Computed values

With optB88-vdW, we obtain for Hf₃Cu₂Ag [Cmm2, #35] a density of electronic states g(E) within roughly 0.4 eV on either side of the Fermi level of 0.522 states/eV per atom.

Calculations on Ti₄Co₂Al₃Ga₃ [I4/mmm, #139] with SOGGA yield a density of electronic states g(E) within roughly 0.4 eV on either side of the Fermi level of 0.749 states/eV per atom and a largest local magnetic moment (spin contribution) of 0.000 μB.

With DFT (PBEsol), we obtain for Ga2Al3O8 [C2/m] (-1% biaxial strain in the (010) plane) a density of electronic states g(E) within roughly 0.4 eV on either side of the Fermi level of 0.369 states/eV per atom, a strain energy of 2.040 meV per atom and an average in-plane normal stress (+ tensile, − compressive) of -3.512 GPa.

With GFN1-xTB (tight binding), we obtain for TiMoS₄ [Pm, #6] (remark: doubtful: it relaxed to a cell whose proportions differ from the given one's by over 8%) a density of electronic states g(E) within roughly 0.4 eV on either side of the Fermi level of 0.691 states/eV per atom.

With DFT (r2SCAN), we obtain for Ti₆Ga₂BC [Fm3̄m, #225] a density of electronic states g(E) within roughly 0.4 eV on either side of the Fermi level of 0.593 states/eV per atom, a highest phonon frequency at q = 0 for the cell used in the calculation of 717.6 cm⁻¹ and an excess enthalpy over a mechanical mixture of Pm3̄m Ti₃GaC and Pm3̄m Ti₃GaB of -3.455 meV per atom.

With hybrid DFT (HSE06), we obtain for Ni₂AgAl [Fmmm, #69] a density of electronic states g(E) within roughly 0.4 eV on either side of the Fermi level of 0.265 states/eV per atom and a highest phonon frequency at q = 0 for the cell used in the calculation of 289.1 cm⁻¹.

With MGGAC, we obtain for Zr₂WMo₃N₆ [P312, #149] a density of electronic states g(E) within roughly 0.4 eV on either side of the Fermi level of 0.310 states/eV per atom.

Experimentally, MnGa4 (Im-3m) has an ordered moment of 0.8 μB (for Mn, at 1.5 K, by neutron powder diffraction, on a polycrystal). Calculations on MnGa₄ [Im3̄m, #229] (-1% equibiaxial strain in (001)) with r2SCAN+rVV10 yield a density of electronic states g(E) within roughly 0.4 eV on either side of the Fermi level of 0.241 states/eV per atom, a largest local magnetic moment (spin contribution) of 1.864 μB, a strain energy of 2.024 meV per atom and an average in-plane normal stress (+ tensile, − compressive) of -1.932 GPa.

In the lab, Ni0.8Mn0.2 (alloy) shows an ordered moment of 0.98 μB (for Mn, 96 K, in 20 kOe field, neutron diffuse scattering). Calculations on MnNi₄ [I4/m, #87] with DFT-LDA yield a density of electronic states g(E) within roughly 0.4 eV on either side of the Fermi level of 1.604 states/eV per atom, a DOS spin polarization near EF of -4.67 % and a largest local magnetic moment (spin contribution) of 2.800 μB.

With hybrid DFT (HSE06), we obtain for C₂NbMo₃ [P3̄m1, #164] a density of electronic states g(E) within roughly 0.4 eV on either side of the Fermi level of 0.346 states/eV per atom and an excess enthalpy over a mechanical mixture of P3̄m1 CMo₂ and P3̄m1 CNb₂ of -31.11 meV per atom.

With hybrid DFT (HSE06), we obtain for HfPtZn [P2₁/m, #11] a density of electronic states g(E) within roughly 0.4 eV on either side of the Fermi level of 0.298 states/eV per atom.

Calculations on Gd₂La₂O₃N [Pm, #6] with DFT (r2SCAN) yield a density of electronic states g(E) within roughly 0.4 eV on either side of the Fermi level of 0.311 states/eV per atom, a DOS spin polarization near EF of -3.83 %, a GH of 82.23 GPa, a Hill Young's modulus EH of 206.2 GPa, a highest phonon frequency at q = 0 for the cell used in the calculation of 413.4 cm⁻¹ and a largest local magnetic moment (spin contribution) of 6.940 μB.

With BEEF-vdW, we obtain for rock salt cadmium oxide a density of electronic states g(E) within roughly 0.4 eV on either side of the Fermi level of 0.355 states/eV per atom and a highest phonon frequency at q = 0 for the cell used in the calculation of 390.0 cm⁻¹.

Calculations on HfMoZrCN2 [Cmcm] (at 4 GPa) with rSCAN yield a density of electronic states g(E) within roughly 0.4 eV on either side of the Fermi level of 0.523 states/eV per atom.

Calculations on Li4Hf2ZnIn5 [I4/mmm] with DFT (r2SCAN) yield a density of electronic states g(E) within roughly 0.4 eV on either side of the Fermi level of 0.342 states/eV per atom, a highest phonon frequency at q = 0 for the cell used in the calculation of 371.5 cm⁻¹ and an excess enthalpy over a mechanical mixture of P4/mmm Li₂HfZn₃ and P4/mmm Li₂HfIn₃ of 4.580 meV per atom.

Calculations on NiAs-type aluminum arsenide with AM05 (remark: doubtful) yield a density of electronic states g(E) within roughly 0.4 eV on either side of the Fermi level of 0.279 states/eV per atom.

With hybrid DFT (HSE06), we obtain for Al2B5N6P [R3m] (-1.5% biaxial strain in the (0001) plane) a density of electronic states g(E) within roughly 0.4 eV on either side of the Fermi level of 0.031 states/eV per atom, a strain energy of 6.964 meV per atom and an average in-plane normal stress (+ tensile, − compressive) of -9.497 GPa.

Calculations on MgY2 [P4/mmm] with DFT-LDA yield a density of electronic states g(E) within roughly 0.4 eV on either side of the Fermi level of 1.313 states/eV per atom.

With r2SCAN+D3(BJ), we obtain for Ti₄S₅Te₃ [P3m1, #156] (ε = +2.4% along [112̄0], all other strain components zero) a density of electronic states g(E) within roughly 0.4 eV on either side of the Fermi level of 0.487 states/eV per atom, a strain energy of 3.914 meV per atom and a longitudinal stress in uniaxial tension (+) or compression (−) of 2.478 GPa.

With v2-sregTM, we obtain for ZrNb₂ReS₈ [P3m1, #156] (+0.8% equibiaxial strain in (0001)) a density of electronic states g(E) within roughly 0.4 eV on either side of the Fermi level of 0.603 states/eV per atom, a DOS spin polarization near EF of 0.73 % and a largest local magnetic moment (spin contribution) of 0.274 μB.

As measured, TbMn2Si2 (I4/mmm) has an ordered moment of 8.9 μB (for Tb, at 4.2 K, by neutron diffraction, on a powder). Calculations on TbMn2Si2 [I4/mmm] with DFT (PBEsol) (remark: not the ground state) yield a density of electronic states g(E) within roughly 0.4 eV on either side of the Fermi level of 1.757 states/eV per atom, a DOS spin polarization near EF of -69.46 % and a largest local magnetic moment (spin contribution) of 5.932 μB.

With GFN1-xTB (tight binding), we obtain for ZrSnPt₃Se₁₀ [P3m1, #156] (pressure: 3 GPa) a density of electronic states g(E) within roughly 0.4 eV on either side of the Fermi level of 0.526 states/eV per atom.

Calculations on Ta₂Sn₂S₇Se [P3m1, #156] with HSE06+D3(BJ) yield a density of electronic states g(E) within roughly 0.4 eV on either side of the Fermi level of 0.235 states/eV per atom, a GH of 33.16 GPa, a Hill Young's modulus EH of 81.74 GPa, an elastic constant C11 of 161.6 GPa, an elastic constant C12 of 45.38 GPa and an elastic constant C13 of 15.78 GPa.

With r2SCAN+SOC, we obtain for ScAgAl [Amm2] a density of electronic states g(E) within roughly 0.4 eV on either side of the Fermi level of 0.628 states/eV per atom.